Calculated properties

We ran SCAN on Na₄NiPdAs₄ (space group C2/m) and found that its electronic density of states near the Fermi level (within about 0.2 eV) is 0.154 states/eV per atom.
We ran PBEsol on La2PtSnO6 (space group R-3) and found that its lattice parameter a is 5.941 angstrom, its c lattice constant is 13.34 angstrom, its theoretical density is 8.399 g/cm³ and its average nearest-neighbor distance ⟨dNN⟩ is 2.151 angstrom.
When HgF (I4/mmm) is measured, the volume is 18.25 Å³/atom (diffraction). When HgF (space group I4/mmm) is calculated with r2SCAN+D3(BJ), the average volume per atom is 18.0 Å3/atom.
Experiment gives unstrained SrTiO3 (Pm-3m) a volume of 11.85 Å³/atom (diffraction). When cubic perovskite SrTiO₃ (-0.8% uniaxial strain along [110]) is calculated with rigid-ion Morse (force field), the average volume per atom is 12.0 Å3/atom.
When Mo₂SbS₂ (space group P2₁/m) (-2% uniaxial strain along [001]) is calculated with PBE, the electronic density of states near the Fermi level (within about 0.2 eV) is 0.337 states/eV per atom, the ΔE vs. the undeformed cell is 2.041 meV atom⁻¹ and the uniaxial stress (tension positive) is -1.640 GPa.
We ran LAK on InSc2AlO6 (space group R3) and found that its electron effective mass m* is 0.52 mₑ.
We ran r2SCAN+D3(BJ) on ordered Cd₀.₅Zn₀.₅Te (space group P3m1) and found that its average volume per atom is 31.0 Å3/atom.
We ran r2SCAN on Ag₅NiSn₂ (space group Pm) and found that its heat of formation is 0.07 eV per atom.
When GeHf3O8 (space group P2/m) is calculated with PBE, the heat of formation is -3.01 eV per atom.
We ran r2SCAN on MgLa₂BiO₆ (space group R-3) and found that its average volume per atom is 14.1 Å3/atom.
Experiment gives BaZrO3 (perovskite type, Pm-3m) a density of 6.232 g/cm³ (X-ray cell volume). When BaZrO₃ (space group I4/mcm) is calculated with PBE, the theoretical density is 6.093 g/cm³, the average nearest-neighbor distance ⟨dNN⟩ is 2.284 angstrom, the lattice parameter a is 5.974 angstrom, the c lattice constant is 8.449 angstrom and the average distance from the Ba site to its 8 nearest neighbors is 2.979 angstrom.
Experiment gives HfTiO4 (orthorhombic, Pbcn) an optical gap of 3.42 eV (film, as deposited, indirect allowed transition, XPS Hf:Ti 0.48:0.52, optical absorption). We ran rSCAN on HfTiO4 (space group Pmmm) (-1.5% uniaxial strain along [010]) and found that its theoretical band gap Eg is 2.27 eV.
When ordered Sn₀.₅Si₀.₅O₂ (space group P2) (+1.6% biaxial strain in the (100) plane, other dimensions held) is calculated with HSE06, the theoretical minimum direct band gap is 3.968 eV.
When rock-salt MgS (space group Fm-3m) is calculated with GW (G0W0@PBE), the theoretical band gap Eg is 4.30 eV.
We ran PBE on RuCo (space group C2/m) (+2.25% uniaxial strain along [010], other dimensions held) and found that its magnetic moment is 0.55 μ_B/atom.
We ran LDA on TaTi₃S₈ (space group P-3m1) (on the lattice of TaTi3Se8) and found that its electronic density of states near the Fermi level (within about 0.4 eV) is 0.307 states/eV per atom.
When RbTlO (space group P4/nmm) is calculated with revPBE+D3(BJ) (remark: doubtful: it relaxed to a cell whose proportions differ from the given one's by over 8%), the average volume per atom is 32.1 Å3/atom.
When an atomically thin sheet of Sb₂SeTe₂ (+0.75% biaxial strain in its plane) is calculated with PBEsol (remark: doubtful), the E_vac − E_VBM is 5.52 eV.
When hexagonal diamond Si (space group P6₃/mmc) is calculated with r2SCAN, the min. optical phonon freq. at Γ (imag. as negative) is 110.6 cm⁻¹.
We ran PBE+D3(BJ) on PtSSe (space group P-3m1) (P-3m1 order with 25% unlike pairs) and found that its theoretical density is 9.137 g/cm³ and its average nearest-neighbor distance ⟨dNN⟩ is 2.451 angstrom.
We ran PBEsol on NaCuO (space group I4/mmm) (+1% biaxial strain in the (001) plane) and found that its out-of-plane strain ε⊥ for the (001) orientation is -0.530 %.
We ran AM05 on K₂SnO₂ (space group Immm) and found that its average volume per atom is 20.7 Å3/atom.
We ran MACE-MPA-0 (machine-learned potential) on ordered Ta₀.₅Nb₀.₅C (space group P3m1) and found that its min. optical phonon freq. at Γ (imag. as negative) is 66.27 cm⁻¹.
We ran SevenNet-l3i5 (machine-learned potential) on ordered Mg₀.₅Zn₀.₅O (space group P3m1) (-1.5% biaxial strain in the (0001) plane) and found that its average volume per atom is 12.1 Å3/atom.